PBEsol run on Ba2AgSi in R3m finished: elastic constant C13 = 3.32 GPa, elastic constant C33 = 21.11 GPa, elastic constant C44 = 1.67 GPa, Poisson's ratio (Hill average) = 0.288
LDA run on MoTa3Si2 in Fmm2, (110) slab, 4.3 Å film finished: density of states within about 0.2 eV of the Fermi level = 0.721 states/eV per atom
HSE06 run on AgFr2F6 in Fm-3m (remark: doubtful: the average over energy may be far from the value at the Fermi level itself, and can even change the other way) finished: density of states within about 0.4 eV of the Fermi level = 0.601 states/eV per atom
PBEsol run on MgFe2Pd9 in P4/mmm, Ru substituting for Fe, 1 in 8 finished: lattice constant a = 3.856 Å, lattice constant c = 11.56 Å, mean distance from the doped site to its 12 nearest neighbours = 2.714 Å, change in volume per atom = 0.333 %
N12 run on Ba2Pt3AuGa4 in P-4m2, Pd substituting for Pt (4-fold site), 1 in 12 (remark: doubtful: it includes the strain energy of another functional's geometry) finished: substitution energy = 0.11 eV
r2SCAN run on CoIr4 in R-3m finished: lowest optical phonon at the zone centre (negative if imaginary) = 69.71 cm⁻¹
r2SCAN run on Sn3AgCu2Sb3 in R3 (remark: doubtful: it includes the strain energy of another functional's geometry) finished: energy of mixing from CuSnSb and AgSnSb in the P3m1 structure = 12.31 meV/atom
r2SCAN run on Ga2InAlPSb3 in Pm finished: lattice constant a = 7.452 Å, lattice constant b = 4.289 Å, lattice constant c = 7.493 Å
r²SCAN+SOC run on Ba2F5 in Ibam finished: density of states within about 0.4 eV of the Fermi level = 0.975 states/eV per atom
SCAN0 run on Mg4SeSTe2 in I-4 finished: volume = 28.2 Å³ per atom
r2SCAN run on Ag2Pd4Al in P1 finished: density of states within about 0.4 eV of the Fermi level = 0.397 states/eV per atom, energy of mixing from Ag6Al and Pd6Al in the R-3 structure = -52.73 meV/atom
LDA run on Zn3GaAlN4 in Cc, neutral N vacancy (site 1 of 4), 36-atom cell, from the pure elements (remark: doubtful: it includes the strain energy of another functional's geometry) finished: formation energy = 3.19 eV
r2SCAN run on InBiO3 in Pnma finished: density = 8.952 g/cm³, mean distance to the nearest neighbour = 2.187 Å, lattice constant a = 6.046 Å, lattice constant b = 8.133 Å, lattice constant c = 5.610 Å, mean distance from Bi to its 8 nearest neighbours = 2.598 Å [experiment: a = 5.955, b = 8.386, c = 5.602 Å (diffraction, on the paper's own axes)]
r2SCAN run on InTi3 in Fm-3m, (110) slab, 4.6 Å film (remark: doubtful: the cells may differ in a second way, such as a distortion that only some of them made, so their differences needn't come from the stated change) finished: density of states within about 0.2 eV of the Fermi level = 0.967 states/eV per atom, spin polarisation near the Fermi level = 20.37 %, largest spin moment on one atom = 1.131 μB
vdW-DF-cx run on TaCr2S6 in P-31m finished: net magnetic moment = 0.56 μB per atom
MS-PBEl run on SnCdAg2Se4 in Pm, neutral Cd-on-Sn antisite defect, 32-atom cell, from the pure elements (remark: doubtful: it includes the strain energy of another functional's geometry) finished: formation energy = 0.10 eV
r2SCAN run on Ge4S2SeTe in R3m finished: formation energy = -0.12 eV per atom
PBEsol run on In6P2As3Sb in P2/m, neutral Sb-on-P antisite, 24-atom cell, from the pure elements finished: formation energy = 0.04 eV
HSE06 run on ordered Mg0.5Zn0.5S in P3m1, Cd atom occupying a Mg lattice site, 1 in 9 finished: theoretical widest gap near the Fermi level = 3.575 eV, theoretical gap between filled and empty levels = 3.575 eV
HSE06 run on AlP in P42/mnm finished: lattice constant a = 6.642 Å, lattice constant c = 3.889 Å, density = 2.244 g/cm³, mean distance to the nearest neighbour = 2.352 Å, mean distance from P to its 4 nearest neighbours = 2.369 Å [experiment: AlP (cubic, F-43m): density = 2.4 g/cm³ (300 K)]
RPA@r²SCAN run on Ni3SiGe3 in Cm finished: energy of mixing from Ni3Si4 and Ni3Ge4 in the R-3m structure = -3.747 meV/atom
PBEsol run on NiNbZrSi2 in C2/m, (001) slab, 8.2 Å film finished: work function = 3.51 eV
r²SCAN+SOC run on TlSe-type InKS2 in I4/mcm finished: hole mass (harmonic mean over directions) = 1.058 m_e
PBEsol run on AgMo7 in C2/m, neutral Mo vacancy (site 2 of 4), 32-atom cell finished: density of states within about 0.4 eV of the Fermi level = 0.763 states/eV per atom